{"compound": "PbHgSeTe", "space_group": "#160", "method": "HSE06@PBE", "calculated direct gap E_g,dir [eV]": 1.213}
{"compound": "alpha-quartz-type BPO4", "system": "+2% biaxial strain in the (0001) plane", "method": "PBEsol", "calculated direct gap E_g,dir [eV]": 7.044}
{"compound": "CdHgS2", "space_group": "#156", "system": "+2% uniaxial strain along [11-20], other dimensions held", "method": "HSE03", "calculated direct gap E_g,dir [eV]": 0.864}
{"compound": "wurtzite InP", "space_group": "P63mc", "experiment": "InP (P63mc): band gap = 1.42 eV (nanostructure, 300 K, photoluminescence)", "method": "PBEsol", "calculated direct gap E_g,dir [eV]": 0.633}
{"compound": "SnPtSe4", "system": "2D slab, +1.2% uniaxial strain in its plane, at right angles to a shortest lattice vector", "method": "PBE0@PBE", "calculated direct gap E_g,dir [eV]": 2.431}
{"compound": "HfO2", "space_group": "#137", "system": "+1% biaxial strain in the (110) plane", "experiment": "unstrained HfO2 (phase not stated): smallest direct gap = 5.9 eV", "method": "GW (G₀W₀@PBE)", "calculated direct gap E_g,dir [eV]": 6.379}
{"compound": "Ba2CaTi3O9", "space_group": "#65", "method": "HSE06", "calculated direct gap E_g,dir [eV]": 3.424}
{"compound": "MgCd5O6", "space_group": "#157", "method": "HSE06@PBE", "calculated direct gap E_g,dir [eV]": 1.498}